Task: estimate the vdW-DF2 result for CaTa2O6 [C2/m, #12].
Answer: ΔHf -3.4 eV per atom

Task: estimate the r2SCAN result for CuPt-ordered Ga0.5Al0.5As.
Answer: V/N 23 Å3/atom

Task: estimate the r2SCAN result for BeMgCd2Te4 [P-42m] (-0.8% biaxial strain in the (001) plane).
Answer: low-frequency dielectric constant 9

Task: estimate the r2SCAN result for Mo (+1.6% (111) biaxial strain).
Answer: room-temperature resistivity 6 uOhm cm
Experiment gives unstrained Mo (Im-3m) a resistivity of 5.2 μΩ cm (bulk).

Task: estimate the r2SCAN result for Cu2CdTiS2Se2 [Fmm2, #42].
Answer: effective mass of electrons 0.86 m₀

Task: estimate the LDA (VWN) result for Cu3Zn [P4/mmm, #123].
Answer: N(E) within ~0.2 eV of EF 0.294 states/eV per atom and mean magnitude of the group velocity on the Fermi surface 9.695 10⁵ m/s

Q: What does r2SCAN give for ordered Mg0.5Zn0.5O [P-4m2, #115] (at p = 10 GPa)?
A: The calculated lowest direct bandgap is 2.713 eV.
Measurements on Mg0.5Zn0.5O (alloy, P63mc) find a band gap of 4.5 eV (film).

Task: estimate the r2SCAN+D3(BJ) result for In5Ga2Sb3As4 [R3m, #160] (uniaxially strained by -1.2% along [0001]).
Answer: V/N 29 Å3/atom

Q: What does HISS give for ordered Si0.5Ge0.25Sn0.25 [Pmm2, #25]?
A: The V/N is 24 Å3/atom.

Task: estimate the r2SCAN result for InAl3P2As2 [P-4m2] (+2% uniaxial strain along [110]).
Answer: V/N 23 Å3/atom

Task: estimate the r2SCAN result for TiO2(B) [C2/m, #12] (uniaxially strained by -0.5% along [010]).
Answer: calculated bandgap energy 3.2 eV
Experimentally, TiO2 (TiO2 (B), C2/m) has a band gap of 3.0 eV (n-type).

Task: estimate the PBEsol result for Sc2In2Y3N7 [R3m].
Answer: V/N 13 Å3/atom

Task: estimate the TASK result for Rb5AuI4 [I4/mmm, #139].
Answer: effective mass of electrons 0.69 m₀

Task: estimate the PBEsol result for ordered HgPbAs0.5PSb0.5 [C2, #5].
Answer: lowest optical phonon frequency at Γ (imaginary shown as negative) 25.64 cm⁻¹

Task: estimate the PBEsol result for Na2CaGeCl6 [R3] (-0.75% biaxial strain in the (0001) plane).
Answer: V/N 25 Å3/atom

Task: estimate the r2SCAN result for Ni2CuAl [P4/mmm, #123].
Answer: mass density 7.697 g/cm³, average nearest-neighbor distance 2.477 Å, unit-cell parameter a 3.673 Å, c-axis lattice parameter 3.325 Å and mean distance between the nickel site and the 12 closest atoms 2.517 Å

Task: estimate the r2SCAN result for ScBiO4 [Cmmm, #65].
Answer: mh* (harmonic average over directions) 1.650 m₀

Task: estimate the TM result for Rh2PdSi2 [P4/mbm, #127].
Answer: N(E) within ~0.2 eV of EF 0.398 states/eV per atom

Q: What does PET-MAD-S 1.6 (machine-learned potential) give for ordered Rb0.5K0.5AuSe0.5S0.5 [Amm2, #38] (+0.5% (001) biaxial strain)?
A: The V/N is 31 Å3/atom.

Q: What does HSE06 give for Sc4GeSe2S [P2/m, #10]?
A: The V/N is 20 Å3/atom.

Q: What does HLE16 give for CaMnCr4Se8 [F-43m, #216] (uniaxially strained by +0.5% along [111])?
A: The magnetic moment is 1.2 μ_B/atom.

Q: What does PBEsol give for Ge3Si2C [P3m1, #156] (+0.5% (10-10) biaxial strain)?
A: The N(E) within ~0.2 eV of EF is 0.095 states/eV per atom, the energy relative to the unstrained structure is 0.556 meV atom⁻¹ and the average in-plane stress (σxx + σyy)/2 (tensile > 0) is 0.976 GPa.

Q: What does LDA give for CaCdZn5Se7 [R3m, #160]?
A: The effective mass of electrons is 0.09 m₀.

Task: estimate the PET-OMat-S (machine-learned potential) result for Y2PtCu [Amm2, #38].
Answer: V/N 22 Å3/atom